DFT results

GGA-PBEsol gives Sc5AlN6 [Pmmm] a formation energy of -1.89 eV/atom.
GGA-PBEsol predicts that iron monoboride (FeB) [Cmcm] (+6.75% shear strain between [100] and [001]) has a density of states within about 0.2 eV of the Fermi level of 0.810 states/eV per atom, a mean Fermi velocity of 2.462 10⁵ m/s, a spin polarisation near the Fermi level of -55.84 %, a largest spin moment on one atom of 1.158 μB, an energy relative to the unstrained cell of 25.01 meV/atom and a shear stress of 15.35 GPa. Measurements on unstrained FeB (Pnma) find an ordered moment of 1.1 μB (for Fe, 4 K, magnetisation).
HSE gives InSn2 [Fmmm] (remark: without LO-TO splitting) a highest zone-center phonon of 98 cm-1.
r²SCAN predicts that Sc2AlN3 [P2/m] has a calculated band gap of 0.79 eV.
GGA-PBEsol predicts that BaSrCrTaO6 [F-43m] (at 4 GPa) (remark: not the ground state) has a magnetic moment of 0.30 μB/atom.
r2SCAN+D3(BJ)-ATM predicts that Lu3ScZn2In2 [I4mm] has a volume of 21.7 Å³/atom.
evGW@r2SCAN predicts that galena (lead sulphide) [Fm-3m] has a calculated band gap of 1.02 eV. Experimentally, PbS (Fm-3m) has a band gap of 0.39 eV (300 K).
GGA-PBEsol predicts that Ta5V2 [R-3m] has a density of states within about 0.2 eV of the Fermi level of 1.442 states/eV per atom, a shear modulus (Hill average) of 61.39 GPa, a Young's modulus (Hill average) of 167.3 GPa, an elastic constant C11 of 286.6 GPa, an elastic constant C12 of 161.3 GPa and an elastic constant C13 of 163.8 GPa.
r²SCAN predicts that HfAuZnIn [F-43m] (remark: doubtful: two programs disagree under PBEsol) has a resistivity at 300 K of 54.4 μΩ cm.
r2SCAN+rVV10 gives CaAg2GeS4 [I222] (remark: doubtful: it includes the strain energy of another functional's geometry) a formation energy of -0.86 eV/atom.
TM gives InGaNSb [P21/m] a density of states within about 0.2 eV of the Fermi level of 0.256 states/eV per atom.
LDA gives CdHe2SnF6 [Fm-3m] a lowest optical phonon at the zone centre (negative if imaginary) of -57.35 cm⁻¹.
HSE predicts that W2CuGa [Pmmm] has a formation energy of 0.33 eV/atom.
HSE gives In3Ga2P3Sb2 [R3m] (+1% uniaxial strain along [1-100]) a calculated band gap of 0.00 eV.
LDA gives SrIn2SnO6 [R-3] (remark: doubtful) a hole mass (harmonic mean over directions) of 2.117 m_e.
SevenNet-0 (machine-learned potential) gives In3AsS2 [Immm] a formation energy of -0.35 eV/atom.
MEAM (force field) predicts that AlN [Fm-3m] (+1% biaxial strain in the (001) plane) has an energy relative to the unstrained cell of 2.665 meV/atom and a mean in-plane stress, positive in tension of 4.838 GPa.
r²SCAN gives CaLaInSn [F-43m] (remark: without LO-TO splitting) a highest zone-center phonon of 156 cm-1.
r²SCAN gives Ca2SbI [R-3m] a hole mass (harmonic mean over directions) of 0.537 m_e, a shear modulus (Hill average) of 15.96 GPa, a Young's modulus (Hill average) of 40.11 GPa, an elastic constant C11 of 55.17 GPa and an elastic constant C12 of 18.12 GPa.
PET-MAD-S 1.6 (machine-learned potential) gives ε-titanium monoxide (-0.8% biaxial strain in the (10-10) plane) a volume of 10.2 Å³/atom. As measured, unstrained TiO (Fm-3m) has a volume of 9.89 Å³/atom (diffraction).
rev-vdW-DF2 predicts that Ti2ZrC [C2/m] has a volume of 15.4 Å³/atom.
LDA predicts that PbSi4C5 [Imm2] (remark: doubtful) has an electron effective mass of 0.30 m_e.
GGA-PBEsol predicts that AcSCl [F-43m] (+1% biaxial strain in the (111) plane) has a static dielectric constant of 12.4.
PET-MAD-S 1.6 (machine-learned potential) predicts that B2 nickel monoaluminide (-1% uniaxial strain along [110]) (remark: without LO-TO splitting) has a highest zone-center phonon of 310 cm-1.
SCAN predicts that ScInAl2N4 [P-4m2] (+1.6% biaxial strain in the (001) plane) has an energy relative to the unstrained cell of 3.034 meV/atom and a mean in-plane stress, positive in tension of 2.821 GPa.
rVV10 predicts that ZrTaSeTe3 [P3m1] has a volume of 28.3 Å³/atom.
GGA-PBEsol predicts that aluminium niobate (AlNbO4) [C2/c] has a static dielectric constant of 26.6. Measurements on AlNbO4 (C2/m) find a static permittivity of 12 (ceramic, at microwave frequency).
r²SCAN predicts that V4GaSiN2 [P-6m2] (remark: doubtful) has a resistivity from phonons at 300 K (in the basal plane) of 51.97 μΩ cm, a resistivity from phonons at 300 K (along c) of 353.1 μΩ cm, an electron-phonon coupling constant λ of 1.113 and an electrons' mean free path at 300 K of 1.313 nm.
HSE predicts that CdHg3SSe3 [Pm] has a volume of 28.5 Å³/atom.
MACE-MPA-0 (machine-learned potential) gives Cd3HgS2Te2 [P3m1] (-1% uniaxial strain along [0001]) a volume of 31.5 Å³/atom.
GGA-PBEsol predicts that GeTiO4 [Cmmm] (remark: doubtful: two programs disagree under PBEsol) has a lowest optical phonon at the zone centre (negative if imaginary) of 118.8 cm⁻¹, a mean lattice thermal conductivity at 300 K of 20.05 W/(m K) and a mean lattice thermal conductivity at 300 K with a single isotope of each element of 20.40 W/(m K).
r²SCAN gives Nb2CoIr3 [C2/m] (remark: doubtful) a volume of 15.2 Å³/atom.